Simulation summary

When ScMnPt2 (I4/mmm, #139) is calculated with r²SCAN, the average volume per atom is 16.3 Å³ per atom.
We ran r²SCAN on TlGeF5 (C2/c) and found that its average volume per atom is 15.7 Å³ per atom.
We ran r2SCAN+rVV10 on Fe9Co7 (Pm-3m, #221) and found that its average volume per atom is 11.3 Å³ per atom.
When Sm3NiSi2 (Pnma, #62) is calculated with r²SCAN, the average volume per atom is 23.3 Å³ per atom.
We ran r2SCAN+rVV10 on SrScBi (I4/mmm, #139) and found that its average volume per atom is 31.4 Å³ per atom.
When SrAg7Au8F32 (I422) is calculated with PBE0, the average volume per atom is 15.8 Å³ per atom.
Experiment gives Na2ZrSi2O7 (P-1) a volume of 12.61 Å³/atom (diffraction). We ran r²SCAN on parakeldyshite (Na2ZrSi2O7) (P-1, #2) and found that its average volume per atom is 12.4 Å³ per atom.
When Li4Pt3Si (R32, #155) is calculated with r²SCAN, the average volume per atom is 14.2 Å³ per atom.